DFT results

Mn2Os7C in P-6m2, no. 187 was studied in time-dependent r2SCAN, where its main EELS peak energy (TDDFT) equals 30.7 eV.
Within r²SCAN, TlSn2SbS4 in Cm, no. 8 is found to have a magnetization M of 0.00 μB/atom.
RbICl2 in R-3m, no. 166 was studied in r2SCAN+rVV10, averaged at 300 K, where its mean hole effective mass mh* equals 1.37 mₑ.
Within r²SCAN, Ba6AlSi5 in Amm2, no. 38 is found to have a calculated band gap of 0.00 eV.
Within r2SCAN+rVV10, BaI2 in Pmn21 is found to have a ΔEf of -2.04 eV/atom. As measured, BaI2 (PbCl2 type, Pnma) has a formation enthalpy of -144 kcal/mol (298 K).
LuGa2 in P6/mmm, no. 191 was studied in GGA-PBEsol, where its ρ_calc equals 9.47 g/cm^3 and its electronic DOS g(EF) equals 0.33 per eV per atom.
BiZrSbS5 in Cm, no. 8 was studied in r2SCAN+rVV10, where its ρ_calc equals 4.57 g/cm^3, its formation energy with respect to competing phases equals 67 meV/atom and its cohesive energy per atom equals 4.19 eV/atom.
MgNi6CuN2 in Fm-3m was studied in r²SCAN, where its volume per atom equals 10.4 Å3/atom.
Within r²SCAN, CsTaSe3 in Cmc21 is found to have a magnetization M of 0.00 μB/atom.
Within vdW-DF-cx, SrAg4Sb2 in R-3m, no. 166 is found to have a ρ_calc of 8.01 g/cm^3, a formation energy with respect to competing phases of 19 meV/atom and an electronic DOS g(EF) of 0.17 per eV per atom.
Within r²SCAN, La2Ti2O7 pyrochlore is found to have a magnetization M of 0.00 μB/atom.
RhPS in Pca21, no. 29 was studied in HSE, where its ΔEf equals -0.98 eV/atom.
Li2SrHg in Fm-3m, no. 225 was studied in r²SCAN, where its maximum local moment m_max equals 0.09 μB, its μ_0M_s equals 0.09 T and its magnitude of the spin polarisation of the Fermi-level density of states equals 18 %.
Within r²SCAN, Na3Sm2(BO3)3 in Cm, no. 8 is found to have a ρ_calc of 4.62 g/cm^3 and a formation energy with respect to competing phases of -7 meV/atom.
Within r2SCAN+rVV10, Cs3AgAuI5 in Cc, no. 9 is found to have a magnetization M of 0.00 μB/atom.
Within Boltzmann equation in r2SCAN, Rb2WO4 in Fd-3m, no. 227 (temperature: 300) is found to have an average lattice thermal conductivity at 300 K (r2SCAN) of 1 W/mK, a smallest principal value of the lattice thermal conductivity tensor at 300 K from the Boltzmann transport equation with r²SCAN of 1.00 W/mK, a lattice thermal conductivity anisotropy ratio κ_max/κ_min at 300 K (BTE, r2SCAN) of 1.00, a mean phonon Γ/ω at 300 K (r2SCAN BTE) of 6.5 % and a relative coherence contribution to the lattice thermal conductivity at 300 K (BTE, r2SCAN) of 25 %.
Within r²SCAN, SrCuSF in Cmme is found to have a ΔEf of -2.29 eV/atom.
PtGa in P213 was studied in GGA-PBEsol, where its resistivity ρ at 300 K equals 27.6 micro-ohm cm.
Rb3TaO4 in Pnma, no. 62 was studied in r2SCAN+rVV10, where its ρ_calc equals 4.37 g/cm^3 and its cohesive energy per atom equals 5.19 eV/atom.
Na2Ge2Se5 in Cmcm was studied in r2SCAN+rVV10, where its ΔEf equals -0.69 eV/atom.
BaRhSi3 in I4mm was studied in r2SCAN, for the best-conducting or the mean polarisation, where its lowest plasmon energy for the most conductive or the average polarisation equals 14.64 eV.
Ca11Si4O18S in I4/mmm, no. 139 was studied in r2SCAN with independent particles and HSE06's gap, at long wavelengths, where its zero-frequency birefringence at the independent-particle level equals 0.015 and its zero-frequency IPA refractive index n(0) equals 1.75. As measured, Ca11Si4O18S (jasmundite, I-4m2) has a refractive index of 1.75 (at 589 nm).
Within HSE, Li15(N3)Te7 in Cm is found to have a magnetization M of 0.00 μB/atom.
Na2Re3O9 in P-3m1, no. 164 was studied in r2SCAN, from the Fermi surface, where its average plasma frequency equals 5.82 eV.
Zn(NH2)F in P212121, no. 19 was studied in r2SCAN+rVV10, where its ρ_calc equals 3.58 g/cm^3 and its cohesive energy per atom equals 3.49 eV/atom.
Within DFT-LDA, Fe2P-type Pt2Ge (compare: structure) is found to have a LDA equilibrium volume of 14.92 Å3/atom and an E_form calculated within the LDA of -0.368 eV/atom.
WSeBr4 in Cm, no. 8 was studied in r2SCAN+rVV10, where its magnetization M equals 0.00 μB/atom.
Within r2SCAN+D4, BiPO4 in P21/m is found to have a ΔEf of -2.14 eV/atom. In the lab, BiPO4 (monoclinic, P21/c) shows a formation enthalpy of -1173 kJ/mol, or -2.026 eV/atom.
Within r²SCAN, CaYAl4 in F-43m, no. 216 is found to have a ΔEf of -0.45 eV/atom.
K3CuMo2O8 in P21/c was studied in r²SCAN, where its ρ_calc equals 3.52 g/cm^3, its formation energy with respect to competing phases equals 49 meV/atom and its cohesive energy per atom equals 4.91 eV/atom.
Within r2SCAN+rVV10, ScO(OH) in P63mc, no. 186 is found to have a calculated band gap of 5.05 eV.
Within r²SCAN, LiBO2 in Pna21 is found to have a volume per atom of 7.2 Å3/atom. In the lab, LiBO2 (P21/c) shows a volume of 9.26 Å³/atom (diffraction).